Co1 Ni1 Si1 [No. 62] / DFT-r2SCAN / calculated density: 7.68 g/cm3 / ΔE vs. competing phases: 16 meV per atom / cohesive energy: 5.09 eV atom⁻¹ / N(EF): 0.43 per eV per atom
TiN/HfO2/SiO2 (t_HfO2 = 1.8 nm, t_SiO2 = 0.4 nm, 1 Al at cap plane, 2 N at O plane, 4 Hf at contact plane) / VASP (PBE) / threshold voltage (Vt): -0.213 V / Qch/q: 19.9 10¹²/cm² / effective WF: 3.98 eV
SmPt2B2C [I4/mmm], element: C, temperature: 1200, vacancies: 2 / PET-OMat, by classical dynamics (remark: an upper limit) / base-10 logarithm of the carbon tracer diffusivity D* (or its upper bound) at 1200 K and 2% vacancies on the C sublattice, by MD using a universal MLIP: -7.53 cm²/s
GdPt7Pb2 [I4/mmm] / DFT-r2SCAN / V/N: 19 Å^3/atom
H1 N1 Th1 [No. 131] / r2SCAN+rVV10 / net magnetic moment μ: 0.0 Bohr magnetons per atom
Ni3Cu2Be4Zn2 [I4/mmm], no spin / DFT-r2SCAN / calculated density: 7.11 g/cm3 / cohesive energy: 3.92 eV atom⁻¹ / N(EF): 0.35 per eV per atom
Pd1 Pt1 [No. 166], NSP calculation / DFT-r2SCAN / theoretical band gap Eg: 0.0 eV
Ni4 Th3 [No. 71], (010) surface, NSP calculation / DFT-PBE / work function Φ: 2.9 eV
In4 Rh4 Y1 [No. 166] / DFT-r2SCAN / formation energy: -0.6 eV atom⁻¹
P2 Pt3 [No. 191] / DFT-r2SCAN / formation energy: -0.1 eV atom⁻¹
PrYCo2I [P-6m2] / DFT-PBEsol / calculated density: 6.98 g/cm3 / N(EF): 0.87 per eV per atom
Cr1 O9 S1 U1 [No. 14] / r2SCAN+rVV10 / V/N: 15 Å^3/atom
CsCl-type LaAg [No. 221], (110) surface / RPBE / Ead of N using RPBE: -1.37 eV
NP-LaPtSn, (100) surface / r2SCAN+rVV10 / work function Φ: 2.5 eV
ilmenite-type lithium tantalate / DFT-r2SCAN / formation energy: -2.9 eV atom⁻¹ [experiment: LiTaO3 (rhombohedral, R3c): formation enthalpy = -1416 kJ/mol, or -2.935 eV/atom (powder, 298 K, oxide melt solution calorimetry with thermochemical cycle)]
Cd(HF)(AsF6)2 [P21/c] / DFT-r2SCAN / calculated density: 3.76 g/cm3 / ΔE vs. competing phases: -7 meV per atom / cohesive energy: 3.47 eV atom⁻¹
Cd2 Ti3 [No. 164], face: (0 0 1) / a learned potential, on slabs that it relaxed and DFT didn't / weighted surface energy ⟨γ⟩ from the Wulff construction (slabs optimised with an ML potential, not with DFT): 1.44 J/m² / area fraction of the dominant facet family in the Wulff shape (MLIP-relaxed slabs, no DFT relaxation): 31 % / flatness of the Wulff construction from slabs optimized with a machine-learned interatomic potential and not with DFT: 1.32 / elongation of the Wulff construction from slabs optimized with a machine learning interatomic potential but not with DFT: 1 / sphericity of the equilibrium crystal shape from slabs relaxed with a machine-learning potential rather than DFT: 0.93 / area fraction of {001} facets in the Wulff shape (MLIP-relaxed slabs, no DFT relaxation): 31 %
WB3 [C2/m], (40-1) surface / DFT-r2SCAN / work function Φ: 4.9 eV
TlOCl [R-3m] / r2SCAN+rVV10 / net magnetic moment μ: 0.0 Bohr magnetons per atom
Cd1 La1 Ni4 [No. 216] / DFT-r2SCAN / calculated density: 8.93 g/cm3 / ΔE vs. competing phases: 31 meV per atom / cohesive energy: 4.15 eV atom⁻¹ / N(EF): 0.46 per eV per atom
Cu1 Nb2 Ti2 Zn1 [No. 99], (001) surface / DFT-r2SCAN / surface formation energy: 1.8 J/m²
Nb1 Rh1 Sb1 [No. 62], (100) surface / RPBE / Ead of H using RPBE: -0.25 eV / CH3 adsorption energy using the revised PBE functional of Hammer, Hansen and Nørskov: 0.83 eV / RPBE adsorption energy difference ΔE_H − ΔE_CH3: -1.07 eV
KLa2H2S2 [R-3m], (0001) surface / DFT-r2SCAN / surface formation energy: 0.5 J/m²
Ac2 Sb1 Te1 [No. 123] / DFT-r2SCAN / V/N: 38 Å^3/atom